Computed values

MACE-MPA-0 (machine-learned potential) gives CuRhF₆ (#163) an atomic volume of 12.7 Å3/atom.

r2SCAN predicts that Hf₃B₂N (#164) (+1.2% uniaxial strain along [0001]) has an atomic volume of 13.2 Å3/atom.

MEAM (force field) predicts that Mn5CoNi (R3m) has an atomic volume of 12.0 Å3/atom.

PET-OMAD-S+D3(BJ) (machine-learned potential) predicts that RuO₄ (#15) has an atomic volume of 14.8 Å3/atom.

PET-MAD-S 1.6 (machine-learned potential) gives V₉Nb₂ (#12) (at 9 GPa) an atomic volume of 13.5 Å3/atom.

r²SCAN+D3(BJ) gives Hf₄SnS₇Se₃ (#156) (+1.6% uniaxial strain along [11-20]) an atomic volume of 23.5 Å3/atom.

PBEsol predicts that Ta₈Co₂AlGa (#89) (-1% biaxial strain in the (001) plane) has an atomic volume of 15.8 Å3/atom.

PBEsol gives K2TaBr6 (Fm-3m) an atomic volume of 30.6 Å3/atom.

r2SCAN predicts that IrNiCu2 (C2/m) (+1% biaxial strain in the (100) plane) has an atomic volume of 12.2 Å3/atom.

PET-OMat-S (machine-learned potential) predicts that Ca4ZnSn2 (R-3m) has an atomic volume of 31.0 Å3/atom.

PBEsol gives InAl₄NSb₄ (#160) an atomic volume of 26.2 Å3/atom.

rigid-ion Morse (force field) predicts that Mg₂SiO₄ (#164) (-0.8% biaxial strain in the (0001) plane) has an atomic volume of 10.6 Å3/atom. As measured, unstrained Mg2SiO4 (Pnma) has a volume of 10.36 Å³/atom (295 K, diffraction).

SOGGA predicts that AgCo₈ (#139) has an atomic volume of 11.0 Å3/atom.

HSE06 predicts that ScAg₅ (#12) (+2% biaxial strain in the (010) plane) has an atomic volume of 18.5 Å3/atom.

MACE-MPA-0 (machine-learned potential) gives Be2Zn2STe3 (Pmm2) (at 1 GPa) an atomic volume of 23.5 Å3/atom.

r2SCAN predicts that Ca2NbBiO6 (R3) has an atomic volume of 14.5 Å3/atom.

rVV10 gives C8H8Br4 (P21/c) (+1.5% biaxial strain in the (001) plane) an atomic volume of 13.2 Å3/atom. Experiment gives unstrained C8H8Br4 (P21/c) a volume of 13.40 Å³/atom (173 K, diffraction).

PET-OMat-S (machine-learned potential) gives Mg2Y3Al (P-3m1) an atomic volume of 25.8 Å3/atom.

BEEF-vdW predicts that Au₅Sn₄Bi (#156) has an atomic volume of 26.2 Å3/atom.

PBEsol predicts that FeO₂Br (#12) has an atomic volume of 12.8 Å3/atom.

HSE06 predicts that Sc₂FeAlC (#123) (at 9 GPa) has an atomic volume of 14.0 Å3/atom.

PET-OMat-S (machine-learned potential) gives TlGeTe₃ (#11) an atomic volume of 31.8 Å3/atom.

r²SCAN+rVV10 gives Ni₂Cu₂Al₃ (#107) (+2.4% biaxial strain in the (001) plane) an atomic volume of 12.2 Å3/atom.

r²SCAN-L predicts that elpasolite Cs₂KGaF₆ has an atomic volume of 18.1 Å3/atom.

r2SCAN gives LuTaSe4 (P2/c) (at 2 GPa) an atomic volume of 23.9 Å3/atom.

r2SCAN gives InGaSe₃ (#194) an atomic volume of 24.9 Å3/atom.

BLYP predicts that BaAu2 (Cmmm) has an atomic volume of 31.4 Å3/atom. In the lab, BaAu2 (P6/mmm) shows a volume of 27.44 Å³/atom (diffraction).

SevenNet-0 (machine-learned potential) gives Mg₂Y₃Sn (#164) an atomic volume of 27.3 Å3/atom.

r2SCAN predicts that In₂Bi₃Sb (#187) (-4.5% uniaxial strain along [0001]) (remark: doubtful: the k-mesh, or the interpolation on it, may be too coarse) has an atomic volume of 29.5 Å3/atom.

r²SCAN+D3(BJ) gives C₆H₆BIO₂ (#2) (at 1 GPa) an atomic volume of 10.9 Å3/atom. When C6H6BIO2 (P-1) at ambient pressure is measured, the volume is 12.37 Å³/atom (193 K, diffraction).

HSE06+D3(BJ) gives C₁₀H₁₀AuN₂S₈ (#2) an atomic volume of 13.0 Å3/atom. When it is measured, the volume is 13.30 Å³/atom (150 K, diffraction).

PBEsol gives VZnCd2In3 (C2/m) an atomic volume of 20.5 Å3/atom.